Calculated properties

HSE06@PBE run on W₄Se₅Te₃ (P3m1, #156) finished: calculated band gap = 0.69 eV
PBEsol run on SnSi3C4 (P-43m) finished: elastic constant C44 = 189.8 GPa, Poisson's ratio (Hill average) = 0.188, Vickers hardness (empirical estimate) = 22.33 GPa, longitudinal speed of sound in a polycrystal = 9.320 km/s, transverse speed of sound in a polycrystal = 5.777 km/s, elastic Debye temperature = 834.0 K
PBEsol run on Al3P2As (P3m1) finished: elastic constant C13 = 43.67 GPa, elastic constant C33 = 157.7 GPa, elastic constant C44 = 38.36 GPa, Poisson's ratio (Hill average) = 0.273, Vickers hardness (empirical estimate) = 6.589 GPa, longitudinal speed of sound in a polycrystal = 7.024 km/s
r2SCAN+rVV10 run on AlB2-type ThNi₂ finished: volume = 17.9 Å³/atom [expt.: volume 17.47 Å³/atom (diffraction)]